First-principles data

At the PET-OMat-S (machine-learned potential) level, chalcopyrite copper gallium sulfide (space group I-42d) (ε_[110] = -2%, uniaxial) shows a volume of 18.9 A^3/atom. As measured, unstrained CuGaS2 (I-42d) has a volume of 18.75 Å³/atom (diffraction).

According to r2SCAN, ordered RbBa0.5Sr0.5Sb (space group P-4m2) has a direction-averaged hole mass mh (harmonic mean) of 1.164 m0.

At the r2SCAN level, Ca2ZnNi2 (space group Immm) shows a formation energy per atom of -0.20 eV per atom.

According to WC, LaPtSb (space group F-43m) (fixed LaNiSb cell) has a calculated band gap of 0.72 eV.

According to r2SCAN, In2Ga4AlAsSb6 (space group Cm) has an average bond length from Ga to its 4 closest atoms of 2.647 Å and an average bond length from In to its 4 closest atoms of 2.789 Å.

According to rMS-RPBEl, TaTiW3 (space group I4mm) has an average DOS within approximately ±0.2 eV of the Fermi level of 0.902 states/eV per atom.

At the mBEEF level, Rb2AgRhH6 (space group P-3m1) (-4.5% biaxial strain in the (0001) plane) shows a strain energy of 12.62 meV atom⁻¹ and a direction-averaged in-plane stress σip (positive for tension) of -2.667 GPa.

At the HISS level, CaScLi2Ga2 (space group P-3m1) (fixed CaScCu2Ga2 cell) shows an average DOS within approximately ±0.2 eV of the Fermi level of 0.400 states/eV per atom.

According to rSCAN, Ni2AuPb (space group P4/mmm) has a formation energy per atom of 0.17 eV per atom.

At the PBEsol level, HfAgCu (space group I4mm) shows an average DOS within approximately ±0.2 eV of the Fermi level of 0.557 states/eV per atom, an average Fermi velocity of 2.699 10⁵ m/s, a GH of 30.72 GPa, an E_Hill of 86.03 GPa, a C11 of 152.8 GPa and a C12 of 150.2 GPa.

According to PBEsol, CaPdGa6 (space group P4/mmm) has a formation energy per atom of -0.44 eV per atom.

At the HISS level, La2SbSe (space group C2/m) shows an average DOS within approximately ±0.4 eV of the Fermi level of 0.359 states/eV per atom.